GFN1-xTB (tight binding) gives a neutral Ge interstitial in Si5GeN8 (space group Pm) (28-atom cell) a computed gap between filled and empty levels of 1.413 eV.
HSE predicts that a Pb substitutional on In (Pb_{In}) in In4Sb3As (space group P-43m, no. 215) (sublattice concentration 1/16) (remark: doubtful) has a net spin moment of the cell of 1 μB.
PBE+D3 predicts that B4N3P (space group R-3m, no. 166) has an electron effective mass of 0.69 m_e.
optB88-vdW predicts that a two-dimensional structure of 1T-NbS2 (5L) has a density of states within about 0.2 eV of the Fermi level of 0.573 states/eV per atom.
r²SCAN gives Nb2O5 (space group Pmmn) a computed smallest direct gap of 3.375 eV. As measured, Nb2O5 (orthorhombic, Pbam) has a band gap of 3.5 eV.
rev-vdW-DF2 gives a two-dimensional structure of SnSb2S2Te2 (space group R3m, no. 160) (2L) a mean distance to the nearest neighbour of 2.889 Å, a height between the outermost atoms of 23.45 Å and a mean spacing of the layers of 13.20 Å.
MACE-MPA-0+D3(BJ) (machine-learned potential) predicts that a Bi substitutional on S (Bi_{S}) in Ga4Te3S (space group P3m1, no. 156) (sublattice concentration 1/4) has a substitution energy of 1.43 eV.
GGA-PBE predicts that a 3C-GaP(110) slab (7.8 Å thick) has an electron affinity of 4.08 eV. Measurements on it find an electron affinity of 3.74 eV ((110) face, photoemission ionisation energy less the band gap).